r²SCAN+D3(BJ) gives monoclinic arsenic monosulfide (C2/c, no. 15) (at 3 GPa) a unit-cell parameter a of 9.516 Å, a length of lattice vector b of 8.752 Å, a c-axis length of 8.608 Å, a volumetric mass density of 4.077 g/cm^3 and an avg. NN distance r_NN of 2.228 Å. In the lab, AsS (beta (high-temperature polymorph), monoclinic C2/c) shows a = 9.962, b = 9.313, c = 8.871 Å (single crystal, single-crystal X-ray diffraction, on the paper's own axes). In the lab, AsS (realgar, P21/c) at ambient pressure shows a density of 3.56 g/cm³ (298 K).

rMGGAC gives monoclinic P4SO6 (P21/c, no. 14) a hole effective mass (harmonic mean over directions) of 1.111 m_0.